Computed values

At the r2SCAN level, Bi₂Ir₂O₇ (Fd3̄m) shows a highest mode slope of 5.3 cm-1/GPa, a highest mode Gruneisen parameter of 1.67, a least Gruneisen parameter of modes from 50 cm-1 of 0.73 and a bulk modulus of 205 GPa.
According to r2SCAN, CaRh6As4 (P-6m2) has a highest mode slope of 3.0 cm-1/GPa, a highest mode Gruneisen parameter of 2.11, a least Gruneisen parameter of modes from 50 cm-1 of 1.4 and a bulk modulus of 185 GPa.
At the r2SCAN level, antifluorite Li2Se (Fm-3m) shows a highest mode slope of 12.5 cm-1/GPa, a highest mode Gruneisen parameter of 1.26, a least Gruneisen parameter of modes from 50 cm-1 of 1.26 and a bulk modulus of 35 GPa.
At the r2SCAN level, kusachiite (Bi₂CuO₄) shows a highest mode slope of 2.5 cm-1/GPa, a highest mode Gruneisen parameter of 0.26, a least Gruneisen parameter of modes from 50 cm-1 of -0.18 and a bulk modulus of 62 GPa.
According to r²SCAN+rVV10, rhombohedral MoS₂ has a highest mode slope of 1.7 cm-1/GPa, a highest mode Gruneisen parameter of 0.14, a least Gruneisen parameter of modes from 50 cm-1 of 0.14 and a bulk modulus of 38 GPa. Measurements on it find a bulk modulus of 49 GPa (3-layer polytype, powder, 300 K, synchrotron X-ray diffraction).
According to r2SCAN, Cu₂EuGe₂ (I4/mmm) has a highest mode slope of 5.5 cm-1/GPa, a highest mode Gruneisen parameter of 2.21, a least Gruneisen parameter of modes from 50 cm-1 of 1.71 and a bulk modulus of 89 GPa.
At the r2SCAN level, Ba₄InO₈Sb (Cmmm) shows a highest mode slope of 10.1 cm-1/GPa, a highest mode Gruneisen parameter of 1.49, a least Gruneisen parameter of modes from 50 cm-1 of 0.21 and a bulk modulus of 105 GPa.
At the r2SCAN level, B₆O₁₂SeZn₄ (I4̄3m) shows a highest mode slope of 5.5 cm-1/GPa, a highest mode Gruneisen parameter of 0.97, a least Gruneisen parameter of modes from 50 cm-1 of -0.77 and a bulk modulus of 191 GPa.
At the r²SCAN+rVV10 level, InScTe₃ (Cmc2₁) shows a highest mode slope of 7.1 cm-1/GPa, a highest mode Gruneisen parameter of 0.75, a least Gruneisen parameter of modes from 50 cm-1 of 0.3 and a bulk modulus of 25 GPa.
At the r2SCAN level, RuSiZr (P6̄2m) shows a highest mode slope of 3.8 cm-1/GPa, a highest mode Gruneisen parameter of 2.01, a least Gruneisen parameter of modes from 50 cm-1 of 1.33 and a bulk modulus of 202 GPa.
At the r2SCAN level, Hf (P6₃/mmc) shows a highest mode slope of 1.2 cm-1/GPa, a highest mode Gruneisen parameter of 1.20, a least Gruneisen parameter of modes from 50 cm-1 of -0.2 and a bulk modulus of 110 GPa. Measurements on Hf (hcp, P63/mmc) find a bulk modulus of 108 GPa.
According to r2SCAN, CoGe2 (Cmce) has a highest mode slope of 4.2 cm-1/GPa, a highest mode Gruneisen parameter of 2.05, a least Gruneisen parameter of modes from 50 cm-1 of 1.0 and a bulk modulus of 145 GPa.
At the r2SCAN level, rutile GeO₂ (P4₂/mnm) shows a highest mode slope of 5.3 cm-1/GPa, a highest mode Gruneisen parameter of 1.52, a least Gruneisen parameter of modes from 50 cm-1 of -2.5 and a bulk modulus of 245 GPa. In experiments on it, the bulk modulus is 259 GPa (single crystal, ultrasonics).
At the r²SCAN+U level, MnO₆Ta₂ (Pbcn) shows a highest mode slope of 3.0 cm-1/GPa, a highest mode Gruneisen parameter of 0.51, a least Gruneisen parameter of modes from 50 cm-1 of -0.74 and a bulk modulus of 152 GPa.
According to r2SCAN, Ag₂O₃Si (P2₁2₁2₁) has a highest mode slope of 4.3 cm-1/GPa, a highest mode Gruneisen parameter of 0.42, a least Gruneisen parameter of modes from 50 cm-1 of -0.8 and a bulk modulus of 97 GPa.
At the r2SCAN level, Ru₃Sb₂Ti₂ (R3m) shows a highest mode slope of 1.9 cm-1/GPa, a highest mode Gruneisen parameter of 1.37, a least Gruneisen parameter of modes from 50 cm-1 of 1.22 and a bulk modulus of 193 GPa.
At the r2SCAN level, NdMg12 (I4/mmm) shows a highest mode slope of 11.3 cm-1/GPa, a highest mode Gruneisen parameter of 1.36, a least Gruneisen parameter of modes from 50 cm-1 of 1.0 and a bulk modulus of 41 GPa.
According to r²SCAN+rVV10, Bi3SbTe6 (R-3m) has a highest mode slope of 2.1 cm-1/GPa, a highest mode Gruneisen parameter of 0.40, a least Gruneisen parameter of modes from 50 cm-1 of 0.2 and a bulk modulus of 28 GPa.
At the r²SCAN+rVV10 level, Bi8Te3 (R-3m) shows a highest mode slope of 1.5 cm-1/GPa, a highest mode Gruneisen parameter of 0.30, a least Gruneisen parameter of modes from 50 cm-1 of -0.2 and a bulk modulus of 32 GPa.
According to r2SCAN, EuSn (Cmcm) has a highest mode slope of 4.7 cm-1/GPa, a highest mode Gruneisen parameter of 1.20, a least Gruneisen parameter of modes from 50 cm-1 of 1.1 and a bulk modulus of 40 GPa.
At the r2SCAN level, MoRu₃ (Pmm2) shows a highest mode slope of 1.9 cm-1/GPa, a highest mode Gruneisen parameter of 2.60, a least Gruneisen parameter of modes from 50 cm-1 of 1.4 and a bulk modulus of 316 GPa.
At the r²SCAN+U level, Mn(SeO3)2 (P21/c) shows a highest mode slope of 0.2 cm-1/GPa, a highest mode Gruneisen parameter of 0.01, a least Gruneisen parameter of modes from 50 cm-1 of -0.3 and a bulk modulus of 36 GPa.
According to r2SCAN, AlGa₃N₄ (P4̄3m) has a highest mode slope of 4.2 cm-1/GPa, a highest mode Gruneisen parameter of 1.18, a least Gruneisen parameter of modes from 50 cm-1 of 0.17 and a bulk modulus of 200 GPa.
According to r2SCAN, Mg₁₇Sr₂ (P6₃/mmc) has a highest mode slope of 13.9 cm-1/GPa, a highest mode Gruneisen parameter of 1.50, a least Gruneisen parameter of modes from 50 cm-1 of 0.3 and a bulk modulus of 34 GPa.
At the r2SCAN level, BaO₅Y₂Zn (Pnma) shows a highest mode slope of 5.8 cm-1/GPa, a highest mode Gruneisen parameter of 1.33, a least Gruneisen parameter of modes from 50 cm-1 of 0.84 and a bulk modulus of 137 GPa.
According to r2SCAN, FMg₂N (I4₁/amd) has a highest mode slope of 7.1 cm-1/GPa, a highest mode Gruneisen parameter of 1.30, a least Gruneisen parameter of modes from 50 cm-1 of -0.4 and a bulk modulus of 107 GPa.
According to r²SCAN+U, Au₂F₈Ni (P2₁/c) has a highest mode slope of 3.5 cm-1/GPa, a highest mode Gruneisen parameter of 0.14, a least Gruneisen parameter of modes from 50 cm-1 of 0.06 and a bulk modulus of 26 GPa.
At the r²SCAN+U level, CrF₅Mn (C2/c) shows a highest mode slope of 7.3 cm-1/GPa, a highest mode Gruneisen parameter of 1.00 and a bulk modulus of 86 GPa.
At the r2SCAN level, BaCaO₂ (Pnma) shows a highest mode slope of 7.9 cm-1/GPa, a highest mode Gruneisen parameter of 1.30, a least Gruneisen parameter of modes from 50 cm-1 of -0.4 and a bulk modulus of 83 GPa.
According to r2SCAN, O₄SnTi (I4₁md) has a highest mode slope of 5.8 cm-1/GPa, a highest mode Gruneisen parameter of 1.59, a least Gruneisen parameter of modes from 50 cm-1 of -5.4 and a bulk modulus of 215 GPa.
At the r²SCAN+rVV10 level, NiTe (R-3m) shows a highest mode slope of 2.0 cm-1/GPa, a highest mode Gruneisen parameter of 0.36, a least Gruneisen parameter of modes from 50 cm-1 of 0.36 and a bulk modulus of 45 GPa. As measured, NiTe (P63/mmc) has a bulk modulus of 103 GPa.
According to r2SCAN, gamma-Ca2SiO4 (Pnma) has a highest mode slope of 6.2 cm-1/GPa, a highest mode Gruneisen parameter of 0.64, a least Gruneisen parameter of modes from 50 cm-1 of -2.5 and a bulk modulus of 97 GPa. When Ca2SiO4 (P21/c) is measured, the bulk modulus is 103 GPa (powder).